DFT results

Ti3V5Al in Imm2, orthorhombic by PBEsol → G 41 GPa, Young's modulus E 112 GPa
HfVO3 in Pnma by r²SCAN+U → calculated Eg (direct) 1.35 eV
CsSnCl3 in R3c, rhombohedral by HSE06 → calculated energy gap 3.44 eV; vs experiment: CsSnCl3 (cubic perovskite, Pm-3m): band gap 2.83 eV (powder, 300 K, UV-visible diffuse reflectance)
AlCl3 in R-3c, rhombohedral, temperature: 300 by r2SCAN → max. principal κL (300 K, BTE, r2SCAN) 6.15 W m-1 K-1, direction-averaged phonon thermal conductivity of the isotopically pure crystal at 300 K from the Boltzmann transport equation with r2SCAN 4.65 W m-1 K-1, four-phonon (4ph) share of scattering among the phonons responsible for heat transport at 300 K from the Peierls–Boltzmann equation in r2SCAN 4.9 %, phonon mean free path at 50% cumulative lattice thermal conductivity at 300 K (BTE, r2SCAN) 16.1 nm, lattice thermal conductivity along the a axis at 300 K from the Boltzmann transport equation with r2SCAN 3.81 W m-1 K-1, lattice thermal conductivity along the b axis at 300 K (BTE, r2SCAN) 3.81 W m-1 K-1